Simulation summary

crystal	symmetry	case	theory	result	experiment
ordered Sc0.5Ga0.5N	R-3m	(0001)-plane biaxial strain: +0.5%	RPBE	average volume per atom 11.0 Å3/atom	-
HfMg2B6	R-3m	-	PBE	computed energy gap 0.00 eV	-
In2BP2As	I-4m2	-	PBEsol	shear modulus (VRH average) 32.56 GPa; Young's modulus (Voigt–Reuss–Hill average) 86.03 GPa; C11 121.0 GPa; C12 48.79 GPa; C13 61.99 GPa; C33 139.7 GPa	-
ordered Si0.5Ge0.5	P-3m1	-	PBEsol	C44 43.00 GPa; Poisson's ratio (Voigt–Reuss–Hill average) 0.232; Vickers hardness HV from an empirical formula 8.013 GPa; longitudinal sound velocity vl (polycrystalline) 6.215 km/s; speed of sound (shear waves, polycrystal) 3.673 km/s; ΘD (elastic) 437.3 K	-
hcp Re	-	(10-10) plane strained biaxially by +3%, remaining dimensions unchanged	PBEsol	density of states within about 0.2 eV of the Fermi energy 0.837 states/eV per atom; direction-averaged ωp 7.295 eV; ⟨ρλ⟩ (orientational average) 6.206 10⁻¹⁶ Ω m²; strain energy per atom 68.44 meV atom⁻¹; average in-plane stress (tensile positive) 23.43 GPa	-
NaMoO2	R-3m	-	PBEsol	density of states within about 0.2 eV of the Fermi energy 0.267 states/eV per atom; average Fermi velocity 6.503 10⁵ m/s; shear modulus (VRH average) 99.29 GPa; Young's modulus (Voigt–Reuss–Hill average) 249.1 GPa; C11 338.4 GPa; C12 101.0 GPa	-
Cu	-	(001)-plane biaxial strain: -2.25%	PBEsol	ρ0λ within the basal plane 6.488 10⁻¹⁶ Ω m²; ρλ product along [001] 6.316 10⁻¹⁶ Ω m²; average in-plane stress (tensile positive) -4.727 GPa	-
hexagonal MoP	-	-	PBE	density of states within about 0.2 eV of the Fermi energy 0.404 states/eV per atom; average Fermi velocity 6.031 10⁵ m/s; direction-averaged ωp 5.389 eV; unscreened plasma energy in the basal plane 5.095 eV; Drude plasma energy ħω_p along the c axis 5.934 eV; ⟨ρλ⟩ (orientational average) 11.26 10⁻¹⁶ Ω m²	-
AlPO4	I-4	at p = 4 GPa	GW (G0W0 from PBEsol)	computed smallest direct gap 9.526 eV	-
B2 TiRu	-	at p = 4.5 GPa	PBEsol	λ 0.139; electron MFP at 300 K 35.03 nm	-
ordered Ge0.25Si0.75	P3m1	(0001)-plane biaxial strain: -1.6%	WC	me* 0.23 mₑ	-
B32 LiZn	-	-	PBE+D4	average volume per atom 14.1 Å3/atom	volume 15.14 Å³/atom (diffraction)